Calculated properties

LiInF4 (I41/a, tetragonal) | r2SCAN meta-GGA | net magnetic moment μ 0.0 μ_B/atom
Ge2Te3 (R-3m, rhombohedral) | rev-vdW-DF2 | formation energy per atom 0.0 eV/atom
Ba3(AsO4)2 (R-3m, rhombohedral) | r2SCAN meta-GGA | mean atomic volume 16 Å3/atom [measured: volume 15.63 Å³/atom (diffraction)]
KClO3 (P-4m2, tetragonal) | r2SCAN meta-GGA | net magnetic moment μ 0.0 μ_B/atom
CeCoB4(101) surface (P4/mmm, tetragonal) | r2SCAN meta-GGA | surface formation energy 2.4 J/m2
Sc2Te2Se (Fddd, orthorhombic) | r2SCAN+rVV10 | calculated E_g 0.4 eV
Pb3Cu8O16 (P-4), double counting: following, bands: r2scan, kelvin: 600 | r2SCAN+DMFT at 600 K, paramagnetic | paramagnetic DMFT band gap 0.0 eV | m*/m_band (DMFT) 1.23 | electronic specific heat coefficient γ per formula unit from dynamical mean-field theory 30.3 mJ/(mol K²) | largest long-lived local moment of the paramagnet along a single axis from dynamical mean-field theory 0.12 Bohr magnetons | largest instantaneous local magnetic moment along one axis from DMFT 0.82 Bohr magnetons
Mn4Pd3Pt (I4/mmm) | r2SCAN meta-GGA | highest magnetic moment on any atom 4.10 Bohr magnetons | volume magnetization μ_0M 0.00 T | modulus of the electron spin polarization P(E_F) 0.00 % | energy change from FM to the most stable non-FM ordering -168 meV per magnetic atom
PdCuC (P1, triclinic) | r2SCAN meta-GGA | density 8.42 g/cm3 | decomposition energy ΔE_d (compound minus competing phases) 43 meV/atom | crystal binding energy relative to isolated atoms 5.24 eV/atom | total DOS at the Fermi energy 0.35 per eV per atom
SnGe2Sb (P63/mmc) | r2SCAN+rVV10 | formation energy per atom 0.2 eV/atom
CaMn2Ge2H (P4/mmm) | r2SCAN meta-GGA | rigidity modulus 56 GPa | Young's modulus E 132 GPa
D88 V5Si3, without spin polarization | r2SCAN meta-GGA | density 5.41 g/cm3 | crystal binding energy relative to isolated atoms 5.24 eV/atom | total DOS at the Fermi energy 0.838 per eV per atom [measured: V5Si3 (hexagonal, Mn5Si3 type, P63/mcm): density 5.27 g/cm³ (phase marked (C) in the table)]
Ba2Ti2O5 (P4/mmm) | r2SCAN meta-GGA | bulk modulus B_0 132 GPa
SrZnTe2 (P-421m, tetragonal) | r2SCAN meta-GGA | formation energy per atom -1.3 eV/atom
RuSbTe4 (P2/m, monoclinic), without spin polarization | r2SCAN+rVV10 | formation energy per atom -0.2 eV/atom
VSCl (I41md, tetragonal) | r2SCAN+rVV10 | highest magnetic moment on any atom 1.81 Bohr magnetons | volume magnetization μ_0M 0.37 T | energy change from FM to the most stable non-FM ordering 19 meV per magnetic atom